Calculated properties

## Hf2ZrNbMoC5 (No. 186), dilute Cu impurity
r²SCAN results
heat of solution of Cu: 2.59 eV
heat of solution of Cu at saturation: 2.59 eV
change of volume by one atom of Cu: 9.8 Å³
excess of the heat at saturation over that from the element: 0.00 eV

## Na11V4O16 (No. 6)
r2SCAN+U results
bulk modulus: 40 GPa

## GeSi4Br2 (No. 164)
the study of doping limits (r2SCAN+rVV10, against HSE06's band edges) results
n-type doping limit below the conduction-band bottom: -0.43 eV

## NiAu3 (Pm-3m)
a learned potential, on a structure that the potential relaxed and DFT didn't results
volume by a learned potential, on a structure that it relaxed and DFT didn't: 15.33 Å³ per atom
formation energy by a learned potential, on a structure that it relaxed and DFT didn't: 0.053 eV per atom
energy above rivals by a learned potential, on a structure that it relaxed and DFT didn't: 53 meV per atom

## Sr2MgHfO5 (No. 46)
HSE results
computed least direct gap: 5.36 eV

## Pd4Sb (No. 87)
r²SCAN results
density: 11.41 g/cm³
energy above competing phases: 15 meV/atom
cohesive energy: 4.13 eV/atom
states at Fermi level: 0.46 per eV per atom

## Zn2Ti4N3 (No. 164)
r²SCAN results
density: 5.77 g/cm³
energy above competing phases: 33 meV/atom
cohesive energy: 5.37 eV/atom
states at Fermi level: 0.43 per eV per atom

## GdRu2Si2 (I4/mmm)
r²SCAN results
magnetic moment: 1.44 μB per atom
measured: saturation moment per atom 1.4 μB (ThCr2Si2-type tetragonal, forced ferromagnetic, single crystal, 5 K, magnetization)

## RbNaCdTe2 (Cmc21)
HSE results
computed band gap: 2.11 eV

## La4Cu2O (No. 139)
r2SCAN+rVV10 results
formation energy: -0.93 eV per atom

## ScNiGe (No. 62)
r²SCAN results
density: 6.34 g/cm³
energy above competing phases: -59 meV/atom
cohesive energy: 5.04 eV/atom
states at Fermi level: 0.43 per eV per atom

## Zr3In2N2 (No. 166), (0001) surface
r²SCAN results
work function: 3.99 eV

## CaAs2O6 (No. 193)
r²SCAN results
bulk modulus: 133 GPa

## Ba2LuBO2N2 (No. 123)
r²SCAN results
formation energy: -2.25 eV per atom

## CsZn4(BO3)3 (P2/c)
DD-r2SCANH with spin-orbit coupling results
excess of the least direct gap over the band gap by DD-r2SCANH: 0.04 eV

## Hf4TlGaPbN2 (No. 156), (0001) surface
r²SCAN results
surface energy: 1.11 J/m²

## Nb11RuSi24 (No. 21)
GGA-PBEsol results
formation energy: -0.64 eV per atom

## Mg14CdZnO16 (No. 123)
HSE results
computed band gap with spin-orbit coupling: 4.55 eV

## CsHf12In3Bi3 (No. 38)
r2SCAN+rVV10 results
magnetic moment: 0.00 μB per atom

## PtWO4 (No. 2)
r2SCAN+U results
volume: 12.9 Å³ per atom

## Rb3La2AuS4 (R-3m)
r2SCANh results
formation energy: -1.82 eV per atom

## Na2Ca9Sn3O4 (No. 65)
r2SCAN+rVV10 results
shear modulus: 45 GPa
Young's modulus: 107 GPa

## Cs2InAlO4 (No. 20)
HSE results
magnetic moment: 0.00 μB per atom

## orthorhombic samarium fluoride, (111) surface
r²SCAN results
surface energy: 0.84 J/m²

## Na2Sr4CuZn3AlSi5 (No. 160)
r2SCAN+rVV10 results
computed band gap: 0.00 eV

## Zr3WOs3 (No. 148)
r²SCAN results
magnetic moment: 0.00 μB per atom

## NaLi2Sr8Cu2Si4I2Cl3 (No. 166)
r2SCAN+rVV10 results
computed band gap: 0.27 eV

## TiTa3Re4 (R-3m)
r²SCAN results
bulk modulus: 283 GPa

## Ba3ScHfZrO8F (No. 99)
HSE results
volume: 14.6 Å³ per atom

## CaNi35Zn22Ge6 (No. 65), (001) surface
RPBE results
adsorption energy of O by RPBE: -0.18 eV
adsorption energy of CO by RPBE: -1.28 eV
adsorption energy of O less that of CO by RPBE: 1.10 eV

## BaHf20Se12 (No. 10)
r²SCAN results
surface energy of the lowest termination of the easiest face: 0.47 J/m²

## ZrInB (P-3m1)
r²SCAN results
volume: 16.8 Å³ per atom